DFT results

formula	space group	system	theory	remark	result	lab value
body-centered cubic Mo	-	(110) slab, 8.9 Å thick layer	revPBE	-	DOS within ~0.2 eV of E_F 0.968 states/eV per atom	-
InGaNAs	P3m1, trigonal	-	DFT-LDA	-	average volume per atom 17.9 Å³/atom	-
Zr2Nb3Si2N3	Cm	-	GGA-PBEsol	-	average volume per atom 13.5 Å³/atom	-
ZrSnS4	P2/m	-	PET-MAD-S 1.6+D3(BJ) (machine-learned potential)	-	average volume per atom 23.0 Å³/atom	-
ordered Zr0.5Ti0.5Si	Pmc21, orthorhombic	-	optB88-vdW	-	theoretical energy band gap 0.00 eV	-
B2 ZrRu	Pm-3m, cubic	-	DFT-LDA	doubtful: it includes the strain energy of another functional's geometry	ΔH_f -0.64 eV atom⁻¹	formation enthalpy -150 kJ/mol (calorimetry)
CdZn5	P-6m2	neutral Zn vacancy (site 3 of 3), 24-atom cell, Cd-rich	GGA-PBE	-	E_f 0.18 eV	-
H-LaBO3	P21/m	(010) surface, 5.1 Å film	HSE	-	conduction band minimum below the vacuum level 2.38 eV	-
ordered InP0.5As0.5	R3m, rhombohedral	(11-20) slab, 10.7 Å thick layer	r²SCAN	-	ionization potential 5.25 eV	-
wurtzite MgO	-	(11-20) slab, 9.9 Å thick layer	rev-vdW-DF2	doubtful: it includes the strain energy of another functional's geometry	surface energy γ 1.53 J/m²	MgO (Fm-3m): mean surface energy 1.15 J/m² (surface enthalpy, heat of solution)
Pt4Se5STe2	-	sheet	GGA-PBE	doubtful	conduction band minimum below the vacuum level 4.36 eV	-
ordered HfS0.5Se1.5	Pm, monoclinic	freestanding sheet, number of layers: 2	PBE0@PBE	-	theoretical min. direct gap 2.158 eV	bulk HfS0.5Se1.5 (alloy, P-3m1): band gap 1.35 eV (300 K, optical absorption edge)